Calculated properties

rev-vdW-DF2 predicts that an isolated sheet of InGaSSe2 (two layers, parallel, Se over In) has a calculated E_gap of 0.0 eV.
PBEsol+DMFT gives TaNbRu2Co2Al2 [P-4m2, tetragonal] (2 + 2 superlattice) a calculated E_gap of 0.0 eV.
OFR2 gives YAuCd [P4/mmm] a calculated E_gap of 0.0 eV.
hybrid DFT (HSE06) gives Ta2Pd5Ir5 [P2/m, monoclinic] (1 + 1 superlattice) a calculated E_gap of 0.0 eV.
hybrid DFT (HSE06) gives Pd3Pt3Cu4 [P2/m, monoclinic] (1 + 1 superlattice) a calculated E_gap of 0.0 eV.
Experiment gives BaTiO3 (P4mm) a band gap of 3.2 eV. WC predicts that rhombohedral BaTiO3 [R3m, rhombohedral] has a calculated E_gap of 2.5 eV.
When MnCo2Ge (Fm-3m) is measured, the band gap is 0 eV (L21 Heusler, metallic, no gap). DFT (r2SCAN) predicts that MnCo2Ge [Fm-3m] has a calculated E_gap of 0.0 eV.
v2-sregTM gives Ni4Si [I4/m, tetragonal] a calculated E_gap of 0.0 eV.
hybrid DFT (HSE06) predicts that LaAlTeSe [Pm, monoclinic] (1 + 1 superlattice) has a calculated E_gap of 0.8 eV.
HISS predicts that TiNb2Cd [P42/mmc, tetragonal] has a calculated E_gap of 0.0 eV.
hybrid DFT (HSE06) gives CeIrSi [I41md] a calculated E_gap of 0.0 eV.
DFT (PBEsol) predicts that Ir2SiGeP2 [Pm, monoclinic] (2 + 2 superlattice) has a calculated E_gap of 0.0 eV.
MS1 gives Ag2SnAsS4 [P1, triclinic] a calculated E_gap of 0.0 eV.
DFT-LDA gives BaPdAgSb2 [P4/nmm, tetragonal] a calculated E_gap of 0.0 eV.
hybrid DFT (HSE06) predicts that Pb3SnO [Pm-3m] has a calculated E_gap of 0.0 eV.
optB88-vdW gives SrHgBi [P63mc, hexagonal] a calculated E_gap of 0.0 eV.